First-principles data

Formula & Symmetry & Method & Volume per atom [Å³/atom] & experimental value \\
\hline
CuAl2-type Ta2Ni & I4/mcm & DFT-PBEsol & 15.2 & volume = 15.69 Å³/atom (diffraction) \\